TlGaTe2 (I4/mcm): calculated and measured properties

### Lattice constant c
| source | value | notes |
|---|---|---|
| rev-vdW-DF2 | 6.889 Å | calculated |
| r2SCAN+rVV10 | 6.837 Å | calculated |
| DFT-HSE06 | 6.885 Å | calculated |
| DFT-PBE | 6.929 Å | calculated |
| BLYP | 7.148 Å | calculated |
| DFT-PBEsol | 6.766 Å | calculated |
| DFT (LDA) | 6.685 Å | calculated |
| PBE0 | 6.888 Å | calculated |
| AM05 | 6.804 Å | calculated |
| RPBE | 7.062 Å | calculated |
| vdW-DF2 | 7.221 Å | calculated |
| B3LYP | 7.062 Å | calculated |
| PBE+D3 | 6.815 Å | calculated |
| DFT-r2SCAN | 6.885 Å | calculated |
| expt. | 6.858 Å | TlSe type, 298 K, X-ray powder diffraction |
| expt. | 6.865 Å | diffraction |

### Band gap
| source | value | notes |
|---|---|---|
| optB86b-vdW | 0.22 eV | calculated |
| rVV10 | 0.25 eV | calculated |
| MS2 | 0.30 eV | calculated |
| PBE0 | 1.61 eV | calculated |
| WC | 0.48 eV | calculated |
| DFT-PBEsol | 0.12 eV | calculated |
| RPBE | 0.82 eV | calculated |
| an optimally tuned hybrid with spin-orbit coupling | 0.88 eV | calculated |
| GW (G0W0@PBE) | 1.10 eV | calculated |
| vdW-DF2 | 0.58 eV | calculated |
| DFT (LDA) | 0.00 eV | calculated |
| DFT-HSE06 | 0.90 eV | calculated |
| DFT-PBE | 0.54 eV | calculated |
| DFT-r2SCAN | 0.88 eV | calculated |
| expt. | 0.84 eV | thermal gap from electrical transport |

### Debye temperature
| source | value | notes |
|---|---|---|
| PBE0 | 146 K | calculated |
| DFT-PBEsol | 159.6 K | calculated |
| r2SCAN+D4 | 156 K | calculated |
| vdW-DF-cx | 163 K | calculated |
| revTPSS | 163 K | calculated |
| PET-OMat-S (machine-learned potential) | 131.9 K | calculated |
| DFT (LDA) | 167 K | calculated |
| BEEF-vdW | 135 K | calculated |
| AM05 | 146 K | calculated |
| DFT-HSE06 | 144 K | calculated |
| DFT-PBE | 136.1 K | calculated |
| DFT-r2SCAN | 149 K | calculated |
| vdW-DF2 | 124 K | calculated |
| BLYP | 126.6 K | calculated |
| expt. | 155 K | TlSe type |

### Lattice constant a
| source | value | notes |
|---|---|---|
| PBE+D3 | 8.387 Å | calculated |
| PBE0 | 8.582 Å | calculated |
| vdW-DF3-opt2 | 8.438 Å | calculated |
| BEEF-vdW | 8.753 Å | calculated |
| DFT (LDA) | 8.237 Å | calculated |
| rVV10 | 8.606 Å | calculated |
| DFT-PBEsol | 8.348 Å | calculated |
| revPBE+D3 | 8.319 Å | calculated |
| vdW-DF2 | 8.974 Å | calculated |
| optB86b-vdW | 8.445 Å | calculated |
| DFT-PBE | 8.642 Å | calculated |
| OFR2 | 8.42 Å | calculated |
| AM05 | 8.438 Å | calculated |
| MS2 | 8.406 Å | calculated |
| expt. | 8.429 Å | - |

### Lattice thermal conductivity at 300 K
| source | value | notes |
|---|---|---|
| Boltzmann equation in PBEsol | 0.54 W/(m K) | calculated |
| r2SCAN+rVV10 | 0.69 W/(m K) | calculated |
| expt. | 0.5 W/(m K) | thermal conductivity, TlSe type |

### Volume
| source | value | notes |
|---|---|---|
| BLYP | 36.02 Å³/atom | calculated |
| DFT-r2SCAN | 31.76 Å³/atom | calculated |
| DFT (LDA) | 28.18 Å³/atom | calculated |
| LAK | 35.02 Å³/atom | calculated |
| HSE06+D3 | 28.78 Å³/atom | calculated |
| optB88-vdW | 31.69 Å³/atom | calculated |
| DFT-HSE06 | 31.75 Å³/atom | calculated |
| DFT-PBE | 32.35 Å³/atom | calculated |
| PBE0 | 31.71 Å³/atom | calculated |
| r2SCAN+rVV10 | 30.62 Å³/atom | calculated |
| B3LYP | 35.3 Å³/atom | calculated |
| AM05 | 30.27 Å³/atom | calculated |
| DFT-PBEsol | 29.47 Å³/atom | calculated |
| PET-OMAD-S (machine-learned potential) | 29.42 Å³/atom | calculated |
| expt. | 30.48 Å³/atom | diffraction |